{"compound": "Mn2TmGe2", "space_group": "I4/mmm, No. 139", "system": "-3% isotropic strain within the (110) plane", "method": "DFT-HSE06", "density of electronic states g(E) within roughly 0.2 eV on either side of the Fermi level [states/eV per atom]": 0.306, "DOS spin polarization near EF [%]": -8.43, "maximum site-projected spin moment [μB]": 3.452, "expt.": "unstrained Mn2TmGe2 (I4/mmm): ordered moment = 6.63 μB (polycrystal, for Tm, 2 K, neutron powder diffraction)"}
{"compound": "AlInPSb", "space_group": "P3m1, No. 156", "method": "BEEF-vdW", "remark": "without LO-TO splitting", "highest phonon wavenumber at q = 0 (without LO–TO splitting) [cm⁻¹]": 393}
{"compound": "AuRh3", "space_group": "Pm-3m, No. 221", "method": "DFT-PBEsol", "c44 [GPa]": 126.9, "Poisson's ratio (Voigt–Reuss–Hill average)": 0.331, "polycrystalline longitudinal elastic wave velocity vl [km s⁻¹]": 5.148, "S-wave velocity of the polycrystalline material [km s⁻¹]": 2.589, "Debye temperature from elastic wave velocities [K]": 355.8}
{"compound": "TcCaF6", "space_group": "Fm-3m, No. 225", "method": "GAM", "energy relative to the P312 phase [meV/atom]": -19.30}